First-principles data

Task: estimate the CHGNet 0.3.0 (machine-learned potential) result for LiSmPd₂P₂ in P3̄m1 (under uniaxial strain of -1.2% in the [11̄00] direction).
Answer: atomic volume 16.8 Å3/atom

Q: What does HSE06+D3 give for HfPtO₄ in Cmmm (P2/m before relaxation)?
A: The atomic volume is 11.5 Å3/atom.

Q: What does r2SCAN give for Pb₃CdSe₄ in I4/mmm (at 6 gigapascals)?
A: The atomic volume is 25.5 Å3/atom.

Q: What does r²SCAN+D3(BJ) give for Nb₂Se in P4/nmm ((001)-plane biaxial strain: -2%)?
A: The atomic volume is 18.3 Å3/atom.
Experimentally, unstrained Nb2Se (C2/m) has a volume of 18.51 Å³/atom (diffraction).

Task: estimate the MACE-MPA-0 (machine-learned potential) result for La3In2Ga in P-3m1.
Answer: atomic volume 29.6 Å3/atom

Task: estimate the HSE06 result for Hf₂PtSi₂ in C2/m.
Answer: atomic volume 16.6 Å3/atom

Task: estimate the r2SCAN result for Co₂Pd₂Cu₃ in Imm2 (under uniaxial strain of +2% in the [100] direction).
Answer: atomic volume 12.7 Å3/atom

Task: estimate the PET-MAD-S 1.6+D3(BJ) (machine-learned potential) result for Ba₃Sc₂Bi₄ in C2/m.
Answer: atomic volume 38.9 Å3/atom

Q: What does PET-MAD-S 1.6 (machine-learned potential) give for KInPo in P2₁/m?
A: The atomic volume is 38.8 Å3/atom.

Task: estimate the LDA result for CaAgBi in P6₃mc (at 6 gigapascals).
Answer: atomic volume 22.8 Å3/atom

Task: estimate the MACE-MPA-0 (machine-learned potential) result for PbZn₄Se₅ in I4/mmm.
Answer: atomic volume 21.8 Å3/atom

Q: What does r²SCAN+D3(BJ) give for PtSSe in R3m (R3m chemical order, 50% hetero-pairs)?
A: The atomic volume is 20.4 Å3/atom.